Lattice constant c: calculated and measured

PbFCl-type LaSF: calculated: DFT (PBEsol) 6.899 Å; DFT (r2SCAN) 6.965 Å; hybrid DFT (HSE06) 6.981 Å | expt.: 6.99 Å (PbClF type); 6.97 Å (PbFCl type, X-ray powder diffraction)
B4 MgSe: calculated: hybrid DFT (HSE06) 6.806 Å; DFT (PBE) 6.862 Å; DFT (r2SCAN) 6.806 Å; DFT (PBEsol) 6.782 Å | expt.: 6.723 Å (hexagonal)
hexagonal Ta5Si3 (P63/mcm): calculated: DFT (r2SCAN) 5.242 Å; DFT (PBEsol) 5.22 Å; DFT (PBE) 5.271 Å | expt.: 5.215 Å (Mn5Si3 type); 5.225 Å; 5.212 Å
CeRh2Sn2 (P4/nmm): calculated: DFT (PBEsol) 10.74 Å | expt.: 10.561 Å (polycrystal)
Ba2N (R-3m): calculated: DFT (PBEsol) 22.47 Å; r2SCAN+D3(BJ) 22.67 Å; DFT (PBE) 22.76 Å; rev-vdW-DF2 22.39 Å; DFT (r2SCAN) 22.93 Å | expt.: 22.425 Å (293 K, diffraction)
tetradymite-type Sb2Te2Se (R-3m): calculated: AM05 30.19 Å; DFT (r2SCAN) 31.35 Å; DFT (PBE) 31.74 Å; MS2 30.05 Å; r2SCANh 31.44 Å; PBE0 31.75 Å; DFT (LDA) 29.07 Å; DFT (PBEsol) 29.54 Å | expt.: 29.937 Å (tetradymite type); 29.896 Å (rhombohedral tetradymite, 300 K, hexagonal setting, powder XRD)
CdAl2S4 (I-4): calculated: DFT (LDA) 10.09 Å | expt.: 10.32 Å (tetragonal); 10.103 Å (diffraction)
MgZn2-type Cu2Cd: calculated: DFT (PBE) 8.04 Å | expt.: 7.99 Å (MgZn2 type (C14)); 7.98 Å (C14)